DFT results

compound & space group & system & theory & result & experiment \\
\hline
TiW2Os & F-43m & - & r2SCAN & modulus of rigidity 147 GPa; Young's modulus (Y) 376 GPa & - \\
ordered Mg0.75Cd0.25Se0.125S0.875 & No. 156 & - & r2SCAN & ΔH_f -1.43 eV atom⁻¹ & - \\
CsZn2Sb2 & I4/mmm & - & r2SCAN & K_0 28 GPa & - \\
LiVS2 & No. 166 & - & HSE06 & calculated band gap 1.53 eV & - \\
Rb2K4O & No. 11 & - & r2SCAN & ρ_calc 1.32 g/cm^3; formation energy ΔE_cp relative to the most competing phases 9 meV atom⁻¹; cohesive energy (E_coh) 1.60 eV atom⁻¹; DOS at the Fermi level 0.52 per eV per atom & - \\
K4Pd2PoSe2S & Pmm2 & - & vdW-DF-cx & ΔH_f -0.84 eV atom⁻¹ & - \\
Pb3Mn2V2SiO12 & No. 142 & - & r2SCAN+U & average volume per atom 13.3 Å^3/atom & - \\
Nb2Ni & I4/mcm & - & r2SCAN & orientationally averaged coefficient of linear thermal expansion α_L at room temperature from fully quasiharmonic r²SCAN calculations 6.9 10⁻⁶/K; proportion of the positive part of the thermal expansion coefficient α at room temperature cancelled by phonons with Grüneisen parameter γ < 0, from the r2SCAN functional 0.00 %; thermal mismatch stress per kelvin on silicon (r2SCAN thermal expansion) 1.13 MPa/K & - \\
Cs8Rb9O4 & No. 147 & - & r2SCAN+rVV10 & ΔH_f -0.64 eV atom⁻¹ & - \\
Mg4Ta2WO12 & No. 148 & - & r2SCAN & average volume per atom 10.6 Å^3/atom & - \\
TiV2O6 & No. 4 & - & r2SCAN+U & ρ_calc 4.51 g/cm^3; formation energy ΔE_cp relative to the most competing phases 19 meV atom⁻¹ & - \\
GeO2 & No. 136 & temperature: 300 & Boltzmann equation in PET-MAD, on a structure that the potential relaxed and DFT didn't & average κ_L at room temperature (MLIP, BTE) 44.15 W/(m K); BTE-calculated κ_latt in the direction of easiest heat flow at room temperature (ML interatomic potential) 58.33 W/(m K); min. principal κ_L (300 K, BTE, MLIP) 37.07 W/(m K); lattice thermal conductivity anisotropy ratio κ_max/κ_min at room temperature (BTE, machine-learned potential) 1.57; average lattice thermal conductivity without isotope scattering at room temperature from the Boltzmann transport equation with a machine-learned interatomic potential 46.58 W/(m K); mean ratio of phonon linewidth to phonon frequency at room temperature from the Boltzmann equation with MLIP force constants 0.87 % & GeO2 (P42/mnm): thermal conductivity 52.9 W/(m K) (film, 1100 nm, along c, 300 K, time-domain thermoreflectance) \\
NiSO4 & No. 63 & - & r2SCAN & ΔH_f -1.41 eV atom⁻¹ & formation enthalpy -873 kJ/mol (orthorhombic, 298 K) \\
LiCu2VSe4 & No. 111 & temperature: 300 & Boltzmann equation in PET-MAD, on a structure that the potential relaxed and DFT didn't & average κ_L at room temperature (MLIP, BTE) 5.61 W/(m K); BTE-calculated κ_latt in the direction of easiest heat flow at room temperature (ML interatomic potential) 7.26 W/(m K); min. principal κ_L (300 K, BTE, MLIP) 2.29 W/(m K); lattice thermal conductivity anisotropy ratio κ_max/κ_min at room temperature (BTE, machine-learned potential) 3.17; average lattice thermal conductivity without isotope scattering at room temperature from the Boltzmann transport equation with a machine-learned interatomic potential 5.71 W/(m K); mean ratio of phonon linewidth to phonon frequency at room temperature from the Boltzmann equation with MLIP force constants 2.19 % & - \\
LiAg2AuSi2P4 & No. 5 & - & r2SCAN & net magnetic moment μ 0.00 μB per atom & - \\
NiCu2Zn & No. 123 & - & r2SCAN & net magnetic moment μ 0.00 μB per atom & - \\